Simulation summary

AlIn3Ga4Sb8 (#8) by PBE+D3(BJ) → formation energy from the elements -0.05 eV per atom
ZnSiN2 (R-3m), (11-20) surface, 7.1 Å film by GGA-PBE → mean nearest-neighbour distance 1.910 Å, extent of the slab's atomic coordinates along the surface normal 5.881 Å, minimum nearest-neighbour distance 1.815 Å
VSnH (#187) by GGA-PBEsol → density of states within about 0.2 eV of the Fermi energy 0.780 states/eV per atom, ⟨v_F⟩ 2.646 10⁵ m/s, G_VRH 70.53 GPa, Young's modulus E in the Hill approximation 180.1 GPa, elastic modulus C11 207.6 GPa, elastic modulus C12 78.67 GPa
Mn2V2O7 (C2/m) by CHGNet 0.3.0 (machine-learned potential) → mean atomic volume 13.3 Å³/atom [expt.: volume 12.85 Å³/atom (diffraction)]
Sn5PbS4Se2 (Amm2) by GGA-PBE → mean atomic volume 26.8 Å³/atom
AgInS2 (R-3m), (11-20) surface, 5.7 Å film by DFT-LDA (remark: doubtful: the gap is so narrow that the bands may be crossed or inverted) → theoretical minimum vertical band gap 0.192 eV [expt.: bulk AgInS2 (chalcopyrite, I-42d): band gap 1.9 eV (direct, at unspecified low temperature, electroreflectance)]
MnNiP (#62) by DFT-LDA → unit cell dimension a 5.553 Å, unit cell dimension b 3.441 Å, c 6.608 Å, density 7.606 g/cm3, mean nearest-neighbour distance 2.188 Å, minimum nearest-neighbour distance 2.149 Å
L12 PdCu3, (111) surface, 4.3 Å thin film by GGA-PBE → mean nearest-neighbour distance 2.580 Å, extent of the slab's atomic coordinates along the surface normal 2.105 Å, minimum nearest-neighbour distance 2.572 Å
GaAl3As4 (#8) by SevenNet-l3i5 (machine-learned potential) → formation energy from the elements -0.46 eV per atom
Si2GeN4 (Fd-3m) by GGA-PBEsol → static relative permittivity 12.5
GeSb2Se4, As atom occupying a Se lattice site (As(Se)) (next to 3 Sb) in a sheet, 25% As-doped, at an in-plane biaxial strain of +2.4% by DFT-LDA (remark: doubtful) → net spin magnetisation per cell 0.005 μB, largest single-site spin moment (m_max) 0.001 μB
Al2S3 (#9), neutral Cu interstitial defect (Cu(i)), supercell of 30 atoms by GGA-PBEsol → theoretical largest spacing between adjacent energy levels near the Fermi level 2.618 eV, theoretical electronic gap between occupied and empty levels 0.000 eV [expt.: undoped Al2S3 (wurtzite): band gap 4.1 eV (298 K)]